{"compound": "Ba2ZnBi2", "space_group": "Ibam", "method": "r2SCAN+rVV10", "energy of formation [eV/atom]": -0.9}
{"compound": "BiCd2O2(PO4)", "space_group": "Pna2_1", "method": "r2SCAN", "energy of formation [eV/atom]": -1.8}
{"compound": "Hf2Ge3Se", "space_group": "Cmcm", "method": "r2SCAN+rVV10", "energy of formation [eV/atom]": -0.8}
{"compound": "ThRu2P2", "space_group": "I4/mmm", "method": "r2SCAN", "energy of formation [eV/atom]": -1.1}
{"compound": "NiAs-type rhodium monotelluride", "method": "r2SCAN+rVV10", "energy of formation [eV/atom]": -0.4}
{"compound": "LuRu4B4", "space_group": "I4_1/acd", "method": "r2SCAN", "energy of formation [eV/atom]": -0.5}
{"compound": "ThRu2Be3", "space_group": "P6/mmm", "method": "r2SCAN", "energy of formation [eV/atom]": -0.2}
{"compound": "LaZrPtH", "space_group": "P4/nmm", "method": "r2SCAN", "energy of formation [eV/atom]": -0.8}
{"compound": "rock-salt MgS", "space_group": "Fm-3m", "method": "r2SCAN", "energy of formation [eV/atom]": -1.7, "lab value": "formation enthalpy -346 kJ/mol (298.15 K)"}
{"compound": "YbZn26OS26", "space_group": "P1", "method": "r2SCAN", "energy of formation [eV/atom]": -1.0}
{"compound": "TlTcO4Cl2", "space_group": "I-4", "method": "r2SCAN+rVV10", "energy of formation [eV/atom]": -1.1}
{"compound": "wurtzite indium phosphide", "space_group": "P6_3mc", "method": "r2SCAN", "energy of formation [eV/atom]": -0.4, "lab value": "InP (cubic, F-43m): formation enthalpy -85 kJ/mol"}
{"compound": "Sr2MnSbO6", "space_group": "I4/m", "method": "r2SCAN+U", "energy of formation [eV/atom]": -2.5}
{"compound": "Nb5B8S2", "space_group": "P-3m1", "method": "r2SCAN", "energy of formation [eV/atom]": -0.9}
{"compound": "K2PtCl6-type Rb2ZrI6", "method": "r2SCAN+rVV10", "energy of formation [eV/atom]": -1.4}
{"compound": "ThCu2As2", "space_group": "Pnma", "system": "no spin", "method": "r2SCAN+rVV10", "energy of formation [eV/atom]": -0.8}
{"compound": "ThPd2Ge2", "space_group": "I4/mmm", "method": "r2SCAN", "energy of formation [eV/atom]": -0.8}
{"compound": "Mn2FeTaO6", "space_group": "R3", "method": "r2SCAN+U", "energy of formation [eV/atom]": -2.4}
{"compound": "BaCa4Te5", "space_group": "I4/mmm", "method": "r2SCAN+rVV10", "energy of formation [eV/atom]": -1.9}
{"compound": "ThRu3B2", "space_group": "P6/mmm", "method": "PBE", "energy of formation [eV/atom]": -0.5}
{"compound": "BaPaO3", "space_group": "Pm-3m", "method": "r2SCAN", "energy of formation [eV/atom]": -3.4}
{"compound": "CsNb2Se4", "space_group": "Pmm2", "method": "r2SCAN", "energy of formation [eV/atom]": -1.2}
{"compound": "AcSBr", "space_group": "Pbca", "method": "r2SCAN+rVV10", "energy of formation [eV/atom]": -2.5}
{"compound": "Sr4PNI2", "space_group": "P2/m", "method": "r2SCAN", "energy of formation [eV/atom]": -1.4}
{"compound": "RbTlO2", "space_group": "R-3m", "method": "r2SCAN", "energy of formation [eV/atom]": -1.1}
{"compound": "Tl2SnO3", "space_group": "Cmcm", "method": "r2SCAN", "energy of formation [eV/atom]": -1.2}
{"compound": "PrNi2P2", "space_group": "I4/mmm", "method": "r2SCAN", "energy of formation [eV/atom]": -1.0}
{"compound": "ThRh3B", "space_group": "Pm-3m", "method": "r2SCAN", "energy of formation [eV/atom]": -0.9}
{"compound": "SmPt2B2C", "space_group": "P4/mmm", "method": "r2SCAN", "energy of formation [eV/atom]": -0.7}
{"compound": "TlSi2P2", "space_group": "C2/m", "method": "r2SCAN+rVV10", "energy of formation [eV/atom]": -0.1}
{"compound": "corderoite (Hg3S2Cl2)", "method": "r2SCAN+rVV10", "energy of formation [eV/atom]": -0.6}
{"compound": "cubic potassium tantalate", "method": "r2SCAN+rVV10", "energy of formation [eV/atom]": -3.0, "lab value": "formation enthalpy -1408 kJ/mol, or -2.919 eV/atom (perovskite, powder, calorimetry)"}